First-principles data

Compound & Symmetry & Case & Method & Remark & Total magnetic moment per atom [Bohr magnetons per atom] & measured \\
\hline
NbVS$_2$Se$_2$ & P$\bar{3}$m1, No. 164 & spins ferromagnetic & r2SCAN+rVV10 & - & 0.20 & - \\
VPt$_3$Se$_6$Te$_2$ & P3m1, No. 156 & +1% uniaxial strain along [11-20] & r2SCAN+D3(BJ) & - & 0.13 & - \\
SrCo3V4O12 & Im-3 & on the lattice of CaCo3V4O12 & r²SCAN & - & 0.65 & - \\
CoRhCl6 & R-3 & at 3 GPa & rMS-RPBEl & - & 0.46 & - \\
CrIr2Ni9 & P4/mmm & - & optB88-vdW & - & 0.20 & - \\
CrNi$_3$ & Pmmm, No. 47 & +0.5% biaxial strain in the (001) plane & optB86b-vdW & - & 0.01 & - \\
Mn5Pt & Cmmm & +1.12% shear strain between [001] and [100] & LDA (VWN) & - & 0.00 & - \\
Y$_2$Co$_4$Si$_3$P & P4mm, No. 99 & -2% uniaxial strain along [110] & GGA-PBEsol & - & 0.05 & - \\
BaCu3O4 & Cmmm & +2.25% uniaxial strain along [001], other dimensions held & r2SCAN-L & doubtful & 0.12 & - \\
FeNi$_2$Au & R$\bar{3}$m, No. 166 & - & r²SCAN & - & 1.12 & - \\
CrTe$_2$ (chromium ditelluride) & C2/m, No. 12 & spins up-up-down & GGA-PBEsol & - & 0.27 & CrTe2 (P-3m1): saturation moment per atom = 0.7 μB (magnetisation) \\
MnAlGe (manganese aluminum germanide) & Pmmn, No. 59 & spins up-up-down-down & r²SCAN & - & 0.00 & MnAlGe (Cu2Sb type, P4/nmm): saturation moment per atom = 0.567 μB (spontaneous moment) \\
CdCoF5 & Immm & +2.4% shear strain between [010] and [001] & r²SCAN & doubtful: two programs disagree under PBEsol & 0.57 & - \\
GdYO$_4$ & Cm, No. 8 & - & GGA-PBEsol & - & 1.17 & - \\
NiAs-type CrTe & P63/mmc & - & r²SCAN & - & 2.00 & saturation moment per atom = 1.23 μB (B8_1 (NiAs type), given as 2S) \\
Cr$_2$Ir$_2$Co$_2$GaSi & P$\bar{4}$m2, No. 115 & - & GGA-PBEsol & - & 0.88 & - \\
Gd$_2$CuO$_4$ (gadolinium cuprate) & I4/mmm, No. 139 & - & r2SCAN-L & - & 2.00 & - \\
Co$_2$AgCu$_3$Al$_2$ & R3m, No. 160 & - & r²SCAN & - & 0.35 & - \\
Mn2CoGe & F-43m & at 4 GPa & r²SCAN & doubtful & 0.75 & Mn2CoGe (F-43m) at ambient pressure: saturation moment per atom = 0.7475 μB (polycrystal, 5 K, SQUID) \\
CoNb2O6 & P42/mnm & - & HSE12 & - & 0.33 & - \\
LaNiO$_6$Br & P312, No. 149 & spins parallel & TASK & - & 0.22 & - \\
CuSn$_3$O$_4$ & I4mm, No. 107 & - & r2SCAN+D3(BJ) & not the ground state & 0.12 & - \\
TiMoS$_2$Te$_2$ & P$\bar{6}$m2, No. 187 & +2.25% biaxial strain in the (0001) plane, other dimensions held & r2SCAN+rVV10 & - & 0.03 & - \\
MnF$_3$ (manganese(III) fluoride) & C2/c, No. 15 & spins up-down-up-down & vdW-DF-cx+U & doubtful: it relaxed to a cell whose proportions differ from the given one's by over 8% & 0.00 & - \\